We ran DFT (PBE) on NbMoN₂ (P3̄m1) and found that its atomic volume is 10.5 Å3/atom. When ordered Cs₀.₅Rb₀.₅Br (P4/mmm) (3 + 3 superlattice) is calculated with DFT (PBE), the atomic volume is 39.6 Å3/atom. When Pb4C2SiGe (Pm) (2 + 2 superlattice) is calculated with WC, the atomic volume is 25.1 Å3/atom. We ran r2SCANh on rock salt barium monotelluride and found that its calculated band gap is 2.34 eV. We ran TPSS on face-centered cubic elemental rhodium and found that its atomic volume is 13.8 Å3/atom. In the lab, Rh (Fm-3m) shows a volume of 13.75 Å³/atom (diffraction). When WMoS₂TeSe (P3m1) (1 + 1 superlattice) is calculated with PBE+D3(BJ), the density is 7.855 g cm⁻³, the average nearest-neighbor distance is 2.485 Å, the lattice parameter a is 3.267 Å, the c-axis length is 12.59 Å, the mean interatomic distance between selenium and its 3 nearest neighbouring atoms is 2.536 Å and the mean interatomic distance between tellurium and its 3 nearest neighbouring atoms is 2.713 Å. When HgPbMg₂Se₄ (P3m1) (1 + 1 superlattice) is calculated with GW (G0W0@PBEsol), the calculated band gap is 1.32 eV. We ran DFT (PBE) on antiperovskite ZnCNi₃ and found that its lattice parameter a is 3.774 Å, its density is 7.832 g cm⁻³, its average nearest-neighbor distance is 2.043 Å and its mean interatomic distance between nickel and its 2 nearest neighbouring atoms is 1.887 Å. When YScIn (P3m1) (4 + 4 superlattice) is calculated with DFT (PBE), the atomic volume is 25.8 Å3/atom. We ran DFT-LDA on a freestanding sheet of B₂S₂Te and found that its calculated band gap is 0.00 eV. We ran DFT (PBE) on ZnCdC₂O₆ (R32) (2 + 2 superlattice) and found that its reciprocal of the direction-averaged inverse hole effective mass is 2.086 m0. We ran DFT-LDA on a freestanding sheet of cobaltous iodide (two layers, turned 180°, I over a deeper I) and found that its density of states within about 0.2 eV of the Fermi energy is 0.896 states/eV per atom, its spin polarisation in the vicinity of the Fermi level is 90.83 % and its largest local spin magnetic moment μ_spin is 0.847 μB. We ran DFT (PBE) on In2Al2PNSb2 (P3m1) (1 + 1 superlattice) and found that its calculated band gap is 0.00 eV. We ran optB88-vdW on a freestanding sheet of zirconium disulphide (two layers, parallel, S over S) and found that its electron affinity is 5.75 eV. We ran GW (G0W0@PBE) on Sn₄SSe₂Te (Pm) and found that its calculated band gap is 0.71 eV. When a freestanding sheet of indium(II) selenide (two layers, parallel, Se over Se) is calculated with HSE06 hybrid DFT, the ionization potential is 6.18 eV.